Computed values

ZrTaSi2O7 (C2, monoclinic); PBEsol (remark: doubtful: a missing or small moment may come from starting with too little spin, or none); ΔHf: -2.66 eV/atom
Cd2Hg2Se3Te (R3m); PET-OMAD-S (machine-learned potential); min. optical phonon freq. at Γ (imag. as negative): 17.98 cm-1
ZnAlAsS (R3m); r²SCAN; effective mass of electrons: 0.20 m₀
Sr2AlNbO6 (Fm-3m); PBEsol; cell volume per atom: 11.7 Å³/atom
Ti3Pt3Ge2C (I-4m2, tetragonal); PBEsol; cell volume per atom: 16.2 Å³/atom
CaSr2Br6 (R-3m); rVV10; directionally averaged hole effective mass (harmonic mean): 0.953 m₀; VRH shear modulus G: 8.06 GPa; Young's modulus (Voigt–Reuss–Hill average): 20.94 GPa; single-crystal elastic constant C11: 36.08 GPa; single-crystal elastic constant C12: 11.77 GPa
CsYIn2I4Br2 (P1, triclinic); PBEsol; ρ_calc: 4.194 g cm⁻³; avg. NN distance rNN: 3.038 Å; length of lattice vector a: 8.261 Å; unit cell dimension b: 8.300 Å; cell length c: 8.653 Å; mean Br NN distance: 2.775 Å
Ba2HfTiRh2Sb4 (C222, orthorhombic); PBEsol; ΔHf: -0.71 eV/atom
ScSbFe2O6 (R3, rhombohedral), constrained to the ScSbNi2O6 lattice; optB86b-vdW; magnetic moment per atom: 0.80 μB per atom
Mg2ZrO4 (Imma, orthorhombic); r2SCAN+D3(BJ) (remark: without LO-TO splitting); highest-frequency Γ mode without LO–TO splitting: 680 cm-1
Sn2PtS6 (C2/m, monoclinic); rVV10; K0: 41 GPa
thorium nitride bromide (ThNBr) (P4/nmm, tetragonal), under biaxial strain of -0.5% in the (001) plane; HSE06 (remark: doubtful: it relaxed to a cell whose proportions differ from the given one's by over 8%); calculated minimum direct band gap: 4.193 eV; ΔE vs. the undeformed cell: 0.641 meV per atom; average in-plane stress (tensile positive): -0.860 GPa
Ca3MgO4 (Cmmm, orthorhombic), -0.8% uniaxial deformation along [001]; r²SCAN; distance from Ca to its farthest first-shell neighbor: 2.402 Å; mean lateral strain ε_lat: 0.189 %
Cs2RbKI4 (Cmmm, orthorhombic); PBEsol (remark: doubtful); directionally averaged hole effective mass (harmonic mean): 1.046 m₀
Hf2CoN (Cmcm, orthorhombic); rVV10; DOS near EF (about ±0.2 eV): 0.713 states/eV per atom
Fe2Al3 (I4/mmm, tetragonal); LDA+SOC; DOS near EF (about ±0.4 eV): 0.936 states/eV per atom; largest single-site spin moment (m_max): 0.008 Bohr magnetons
Rh7Al (Fm-3m, cubic); HSE06; calculated band gap Eg: 0.00 eV
Ta3NbRh4In2 (Amm2); r²SCAN; cell volume per atom: 16.9 Å³/atom
MgHfN2 (R-3m, rhombohedral); LDA; calculated band gap Eg: 1.16 eV
orthorhombic tridymite (SiO2) (C2221), -1% uniaxial strain along [001]; r²SCAN (remark: without LO-TO splitting); highest-frequency Γ mode without LO–TO splitting: 1261 cm-1 [observed: unstrained SiO2 (P42/mnm): highest zone-centre phonon 966.2 cm⁻¹ (Raman)]
Mo2N (Pnnm); r2SCAN+SOC; cell volume per atom: 12.1 Å³/atom [observed: Mo2N (I41/amd): volume 11.76 Å³/atom (diffraction)]
lithium platinate (Li2PtO3) (C2/m, monoclinic); TASK (remark: doubtful); directionally averaged hole effective mass (harmonic mean): 2.162 m₀
tetragonal silver indium sulfide; r²SCAN; min. optical phonon freq. at Γ (imag. as negative): 31.68 cm-1
TiRuFeGe (F-43m, cubic), +1.5% uniaxial deformation along [001]; r²SCAN; ΔE vs. the undeformed cell: 2.920 meV per atom; applied uniaxial stress (σ > 0 for tension): 4.787 GPa